{"compound": "SrAs₂O₆", "space_group": "P3̄1m", "method": "PBE0@PBE", "calculated band gap [eV]": 6.09}
{"compound": "ordered Hf₀.₅Zr₀.₅C", "space_group": "P4/mmm", "method": "r2SCAN", "density of states within about 0.4 eV of the Fermi level [states/eV per atom]": 0.126}
{"compound": "ScInAlN3", "space_group": "P3m1", "method": "PBEsol", "shear modulus (Hill average) [GPa]": 127.4, "Young's modulus (Hill average) [GPa]": 318.6, "elastic constant C11 [GPa]": 406.8, "elastic constant C12 [GPa]": 133.7, "elastic constant C13 [GPa]": 99.19}
{"compound": "Nb₃VN₄", "space_group": "P6̄m2", "method": "LDA", "remark": "doubtful: it includes the strain energy of another functional's geometry", "energy of formation [eV/atom]": -1.53}
{"compound": "ordered Ge₀.₅Si₀.₅C", "space_group": "R3m", "system": "+3% biaxial strain parallel to (0001)", "method": "optB88-vdW", "volume [Å³/atom]": 12.6}
{"compound": "LaZn", "space_group": "Pm-3m", "method": "PBEsol", "elastic constant C44 [GPa]": 39.67, "Poisson's ratio (Hill average)": 0.283, "longitudinal speed of sound in a polycrystal [km/s]": 3.635, "transverse speed of sound in a polycrystal [km/s]": 2.000, "elastic Debye temperature [K]": 226.7}
{"compound": "ZrB₂", "space_group": "P6/mmm", "system": "with the lattice vectors of TaB₂", "method": "PBE", "calculated band gap [eV]": 0.00}
{"compound": "rutile SnO₂", "system": "ε_[001] = -1%, uniaxial", "method": "HSE06@PBE", "calculated smallest direct gap [eV]": 2.795, "experimental value": "unstrained SnO2 (P42/mnm): band gap 3.6 eV (300 K, optical)"}